With PBEsol, we obtain for magnesium mercury sulfide (MgHg₅S₆) (space group C222) (remark: doubtful) a b of 17.53 Å.
With HSE06+D3, we obtain for C₆H₁₀Cl₄N₄Sn (space group P-1) (remark: doubtful: two programs disagree under rVV10) a b of 7.435 Å.
As measured, SbNS2F6 (C2/m) has a = 9.74, b = 6.644, c = 5.334 Å (single crystal, 183.2 K, single-crystal X-ray diffraction, on the paper's own axes). Calculations on SbNS₂F₆ (space group C2/m) with HSE06+D3 (remark: doubtful: two programs disagree under rev-vdW-DF2) yield a b of 6.791 Å, a shortest center-to-vertex distance in the N coordination polyhedron of 1.474 Å and a distance from N to its farthest first-shell neighbor of 1.474 Å.
With HSE06+D3, we obtain for CH4N2O (space group Pnma) a b of 7.111 Å, a c lattice constant of 4.864 Å, a calculated density of 1.524 g cm⁻³, a mean NN distance of 1.074 Å, a shortest center-to-vertex distance in the C coordination polyhedron of 1.259 Å and a distance from C to its farthest first-shell neighbor of 1.345 Å.
With r²SCAN, we obtain for Ba2PtCu (space group Amm2) (remark: doubtful: two programs disagree under PBEsol) a b of 4.540 Å and a c lattice constant of 11.87 Å.
When HgBr2 (Cmc21) is measured, a = 4.628, b = 6.802, c = 12.476 Å (on the paper's own axes) and the density is 6.109 g/cm³ (rhombic, 298 K). Calculations on mercuric bromide (space group Cmc2₁) with r2SCAN+D3(BJ) yield a b of 6.874 Å, a c lattice constant of 12.52 Å and a calculated density of 6.189 g cm⁻³.